Calculated properties

A (001)-oriented slab of scandium phosphide (ScP) (≈11 Å thick, Sc → Ti substitution at the outermost Sc sites) was studied in PBE, where its density of states N(E) averaged over approximately E_F ± 0.2 eV equals 0.467 states/eV per atom. Within r2SCAN+D3(BJ), BiSbSTe₂ (#160) (remark: doubtful: the gap is so narrow that the bands may be inverted) is found to have an electron band mass of 0.12 mₑ. Within SCAN, a two-dimensional crystal of antimony trisulfide (Sb₂S₃) is found to have an ionisation energy of 5.66 eV. Within r2SCAN, Cd₃TeSSe (#8) is found to have a harmonic average of the effective mass of holes over crystal directions of 0.288 mₑ and an excess enthalpy over a mechanical mixture of Cm Cd₃S₂Se and Cm Cd₃Te₂Se of 11.44 meV per atom. An Al_Si center in SnMg₂SiN₄ (#82) (on 1 of 4 sublattice sites) was studied in PBE, where its net magnetic moment of the simulation cell (spin only) equals 0.928 μB and its largest on-site spin moment equals 0.072 μB. AgPt (P4/mmm) was studied in PBE, where its free-carrier plasma energy averaged over all directions equals 6.662 eV, its bare in-plane plasma frequency ω_p,ab equals 7.442 eV, its c-axis Drude plasma frequency equals 4.729 eV, its direction-averaged resistivity scaling figure of merit (ρ_0λ) equals 8.794 10⁻¹⁶ Ω m², its (ρλ)_ab equals 7.029 10⁻¹⁶ Ω m² and its (ρλ)_c equals 17.68 10⁻¹⁶ Ω m². Within PET-MAD-S 1.6+D3(BJ) (machine-learned potential), yttrium gallium aluminum nitride (YGa₂AlN₄) (#6) is found to have a B_0 of 161 GPa. A Pb_Sc center in scandium oxide (Sc₂O₃) (#167) (Pb doping level: 3.57%) was studied in PBE, where its net magnetic moment of the simulation cell (spin only) equals 1 μB and its largest on-site spin moment equals 0.141 μB. As measured, PbS (Fm-3m) has an ionisation energy of 5 eV (photoemission threshold). a rock-salt lead sulfide(001) slab (film thickness 11.7 Å) was studied in PBE, where its ionisation energy equals 4.21 eV. In experiments on bulk TlCl (Pm-3m), the band gap is 3.2 eV (single crystal, luminescence excitation spectra). Within PBE0@PBE, the (001) facet of thallium chloride (TlCl) (#225) (film thickness 13.1 Å) is found to have a computed band gap of 4.62 eV. Experimentally, bulk YNbO4 (C2/c) has a band gap of 4.1 eV (powder, absorption edge and luminescence excitation). Within HSE06@PBE, the (001) facet of yttrium niobate (YNbO₄) (#13) (film thickness 5.3 Å) is found to have a computed band gap of 6.03 eV. Within PET-OMAD-S (machine-learned potential), indium aluminum gallium nitride (In₃AlGaN₅) (#8) is found to have a G_VRH of 66.24 GPa, an aggregate Young's modulus Y (VRH) of 173.3 GPa, a Γ-point frequency of the computational cell's topmost phonon branch of 667.5 cm⁻¹, an excess enthalpy over a mechanical mixture of Cm In₃Ga₂N₅ and Cm In₃Al₂N₅ of 0.057 meV per atom, an isotropic Poisson ratio (VRH) of 0.308 and an empirical Vickers hardness estimate of 10.00 GPa. Within PET-OMAD-S (machine-learned potential), the (001) facet of vanadium chloride (V₂Cl) (#21) (film thickness 23.0 Å) is found to have a γ_surf of 3.97 J m⁻². Within PBE+D3(BJ), a two-dimensional crystal of ZrHfSe₂Te₂ (#12) (2 layers thick) is found to have a ⟨d_NN⟩ of 2.738 Å, a thickness between the outermost atoms of 10.22 Å and an average spacing between adjacent layers of 6.463 Å. An As_Ge center in GeCSi₆ (#146) (on 1 of 4 sublattice sites) was studied in LDA (remark: doubtful), where its density of states N(E) averaged over approximately E_F ± 0.4 eV equals 0.213 states/eV per atom. an Al₂GaAsSb₂(010) slab (#44) (film thickness 12.7 Å) was studied in r2SCAN, where its γ_surf equals 0.67 J m⁻².